Calculated properties

Within LDA, CuAu-ordered In0.5Ga0.5Sb (P-4m2, No. 115) is found to have a highest zone-centre vibration of the computed cell of 205.0 cm⁻¹ and an energy of mixing from InSb and GaSb in the F-43m structure of 15.48 meV/atom. Within PBEsol, Zr3TiCo4Sb4 (P-43m, No. 215) is found to have a formation energy of -0.78 eV per atom. Ba2AlSb (Amm2, No. 38) was studied in PBE+D3(BJ) (remark: doubtful: it includes the strain energy of another functional's geometry), where its formation energy equals -0.62 eV per atom. Pb2GeSi3C6 (P31m, No. 157) was studied in PBEsol, where its formation energy equals 0.57 eV per atom. Within MACE-MPA-0 (machine-learned potential), wurtzite CuCl (10-10) (P63mc, No. 186) (slab thickness = 10.0 Å) is found to have a surface energy of -0.11 J/m². Within PBE+D3(BJ), P substituting for Se (site 1 of 3) in Hf4S2Se3Te3 (P3m1) (1 in 9) is found to have a density of states within about 0.4 eV of the Fermi level of 0.219 states/eV per atom. Within LDA, the Al_Te× defect (4-fold site) in NaAlTe2 (Amm2, No. 38) (calculated in a cell of 36 atoms) is found to have a density of states within about 0.4 eV of the Fermi level of 0.387 states/eV per atom. Within PBEsol, NbVC (010) (P21/m, No. 11) (slab thickness = 4.5 Å) is found to have a surface energy of 3.27 J/m². Within PET-OMat-S (machine-learned potential), Co4NiPt3B4 (Amm2) is found to have a formation energy of -0.10 eV per atom. Within BLYP, delta′-Ti2N (001) (slab thickness = 11.1 Å) is found to have a density of states within about 0.2 eV of the Fermi level of 0.650 states/eV per atom. A neutral Se vacancy in VSe2 (P-3m1) (24-atom cell, V-rich) was studied in PBE+D3(BJ), where its formation energy equals 1.26 eV. Within WC, the (001) surface of HoBi (Fm-3m) (6.3 Å film) is found to have a density of states within about 0.2 eV of the Fermi level of 8.977 states/eV per atom, a spin polarisation near the Fermi level of -95.82 % and a largest spin moment on one atom of 3.608 μB. Within r2SCAN+D3(BJ), the (010) surface plane of hydrophilite (CaCl2) (slab thickness = 9.7 Å) is found to have an ionization energy of 8.12 eV. Within LDA, ordered Ga0.5Al0.5N (11-20) (P3m1, No. 156) (slab thickness = 7.9 Å) is found to have an ionization energy of 5.98 eV. Within PBE, NiSn4 (Ccce, No. 68) is found to have a theoretical band gap of 0.00 eV. Measurements on PbSe (Fm-3m) find a shear modulus of 25.4 GPa, a Young's modulus of 64.3 GPa (polycrystal, resonant ultrasound spectroscopy), a C11 of 123.7 GPa (300 K), a C12 of 19 GPa (cubic), a C44 of 16 GPa (cubic) and a Poisson's ratio of 0.29 (300 K, ultrasonic pulse-echo). rock-salt PbSe (Fm-3m, No. 225) was studied in PBE, where its shear modulus (Hill average) equals 26.53 GPa, its Young's modulus (Hill average) equals 66.86 GPa, its elastic constant C11 equals 112.9 GPa, its elastic constant C12 equals 13.24 GPa, its elastic constant C44 equals 16.90 GPa and its Poisson's ratio (Hill average) equals 0.260. A sheet of Bi6Sb2Se7S5 was studied in HSE06@PBE (remark: doubtful), where its electron affinity equals 4.88 eV. Within HSE06, Al2InGa3Sb6 (10-10) (P31m, No. 157) (slab thickness = 13.1 Å) is found to have a theoretical smallest direct gap of 1.548 eV. Within PET-OMat-S (machine-learned potential), ordered Ta0.5Nb0.5N (P-6m2, No. 187) is found to have a shear modulus (Hill average) of 218.0 GPa, a Young's modulus (Hill average) of 536.5 GPa, an elastic constant C11 of 615.7 GPa, an elastic constant C12 of 192.0 GPa, an elastic constant C13 of 151.7 GPa and an elastic constant C33 of 770.8 GPa. W3Ag (P2/m) was studied in PBE, where its density of states within about 0.4 eV of the Fermi level equals 0.639 states/eV per atom. Within PBE+D3(BJ), the V_B× defect in cristobalite-type BPO4 (relative to the pure elements, supercell of 48 atoms) (remark: doubtful: it includes the strain energy of another functional's geometry) is found to have a formation energy of 11.19 eV. Within PBE, the H_i× defect in La4Ti3O12 (R-3, No. 148) (calculated in a cell of 38 atoms) (remark: doubtful) is found to have a net spin moment of the cell of 1 μB. PdNiSi2 (010) (Pmc21, No. 26) (slab thickness = 17.5 Å) was studied in r2SCAN, where its theoretical band gap equals 0.00 eV. Within PBE, full-Heusler FeCo2In (110) (slab thickness = 6.2 Å) is found to have a density of states within about 0.2 eV of the Fermi level of 0.924 states/eV per atom, a spin polarisation near the Fermi level of -54.69 % and a largest spin moment on one atom of 2.731 μB.